DFT results

ordered InSe0.5S0.5 [P-3m1, trigonal], isolated sheet, 3 monolayers by PBE+D3 (remark: doubtful) -> ionization potential 5.61 eV
In2Te3 [Immm] by PBE -> lattice constant a 4.451 Å, lattice constant b 6.298 Å, lattice constant c 22.43 Å
WP [P-6m2], (11-20) surface, 8.0 Å film by PBEsol -> work function 4.74 eV
LiYCu4 [F-43m, cubic] by LDA -> density of states within about 0.4 eV of the Fermi level 0.507 states/eV per atom
InSbSeTe2 [R3m, rhombohedral] by PET-OMAD-S+D3(BJ) (machine-learned potential) -> lowest optical phonon at the zone centre (negative if imaginary) 58.10 cm⁻¹
ordered In0.5Ga0.5Te [P-6m2, hexagonal], Hg dopant on an In site, site fraction 1/8 by MACE-MPA-0+D3(BJ) (machine-learned potential) -> substitution energy 0.58 eV
Fe2PAsSe6 [Cm, monoclinic], isolated sheet, thickness 1 layer by optB88-vdW (remark: doubtful) -> ionization potential 5.34 eV
MnFe2Co [P3m1, trigonal] by PBEsol -> energy of formation -0.01 eV per atom
SiP2 [Pbam, orthorhombic], neutral native Si interstitial, 48-atom supercell, P-rich conditions by PBE+D3(BJ) (remark: doubtful) -> defect formation energy 2.63 eV
ordered Ta3Sn0.5Ge0.5 [Pm-3, cubic], neutral Ge vacancy, 32-atom supercell by PBEsol -> density of states within about 0.4 eV of the Fermi level 0.990 states/eV per atom
ordered Sn0.5Ge0.25Si0.25 [C2/m, monoclinic] by MACE-MPA-0 (machine-learned potential) -> shear modulus (Hill average) 21.27 GPa, Young's modulus (Hill average) 56.39 GPa
ordered Ga0.75Al0.25P [Cm, monoclinic] by PBE -> volume 20.9 Å³ per atom
TaNbO5 [Pm, monoclinic], neutral Ta vacancy, 28-atom supercell by PBE (remark: doubtful: the moment doesn't fit the electron count, so bands are partly filled on this k-mesh) -> net spin moment of the cell 4.614 μB, largest spin moment on one atom 0.873 μB
ordered Hf0.5Ti0.5Si2 [Amm2, orthorhombic] by SevenNet-l3i5 (machine-learned potential) -> shear modulus (Hill average) 75.64 GPa, Young's modulus (Hill average) 194.0 GPa
ordered Sn0.25Ge0.75Se [Pm, monoclinic], neutral Ge vacancy (site 1 of 3), 32-atom supercell by rev-vdW-DF2 -> theoretical widest gap near the Fermi level 0.568 eV, theoretical gap between filled and empty levels 0.000 eV
HfTe2 [P-3m1, trigonal], isolated sheet, thickness 1 layer by LDA -> work function 4.95 eV
ordered Sc0.75Al0.25N [Cmmm, orthorhombic], C dopant on a N site (next to 1 Al and 5 Sc), site fraction 1/16 by PBE (remark: doubtful: it includes the strain energy of another functional's geometry) -> substitution energy 3.82 eV
AlN, neutral H at an interstitial site, 48-atom supercell by PBE -> net spin moment of the cell 1 μB, largest spin moment on one atom 0.483 μB
Zn3SSeTe [P3m1, trigonal], neutral Te-on-S antisite defect, 24-atom host supercell, chemical potentials taken from the elemental phases by r2SCAN (remark: doubtful: it includes the strain energy of another functional's geometry) -> defect formation energy 0.90 eV
PbHCl [P6_3/mmc, hexagonal], neutral H vacancy, 24-atom supercell by PBEsol -> density of states within about 0.4 eV of the Fermi level 0.154 states/eV per atom
Ba2SrTi3O9 [Amm2, orthorhombic], N dopant on an O site (site 3 of 5), with 11.1% nitrogen by AM05 -> net spin moment of the cell 1 μB, largest spin moment on one atom 0.558 μB
WN [P6_3mc, hexagonal], (10-10) slab, 10.0 Å thin film by PBEsol -> mean distance to the nearest neighbour 1.986 Å, distance between the film's outermost nuclei 8.693 Å, shortest distance between two atoms 1.952 Å
YSc3In2N6 [C2/m, monoclinic], (100) slab, 9.8 Å thin film by PBEsol -> electron affinity 4.17 eV
Cu2Sb-type MnAlGe [P4/nmm, tetragonal], (001) slab, 5.8 Å thin film by LDA -> theoretical band gap 0.00 eV [experimental value: bulk MnAlGe (P4/nmm): band gap 0 eV (metallic, no gap)]
NiFe [Pmma], (001) surface, 17.2 Å film by r2SCAN -> mean distance to the nearest neighbour 2.452 Å, distance between the film's outermost nuclei 15.52 Å, shortest distance between two atoms 2.411 Å
PtNiGe2 [Pmc21] by PBEsol -> density of states within about 0.2 eV of the Fermi level 0.284 states/eV per atom
SnSi2Ge3 [P3m1], neutral Ge vacancy (next to 4 Si), 24-atom cell by r2SCAN -> density of states within about 0.4 eV of the Fermi level 0.214 states/eV per atom
YMnSi [P4/nmm], (100) surface, 9.7 Å film by PBE -> work function 3.11 eV
BaSrZrTiO6 [Pm, monoclinic] by PBE (remark: doubtful) -> hole mass (harmonic mean over directions) 1.389 m_e
ZrGeO4 [Cmmm, orthorhombic] by PBEsol -> theoretical smallest direct gap 1.226 eV
LiMnAs [P4/nmm, tetragonal], neutral Mn-on-As antisite defect, 24-atom host supercell, chemical potentials taken from the elemental phases by PET-OMat-S (machine-learned potential) -> defect formation energy 3.18 eV
Hg5Se2Te3 [Cm], Ga substituting for Hg (site 5 of 5), 1 in 15 by PBE -> lattice constant a 7.973 Å, lattice constant b 4.597 Å, lattice constant c 18.83 Å, mean distance from the doped site to its 4 nearest neighbours 2.697 Å, change in volume per atom -0.449 %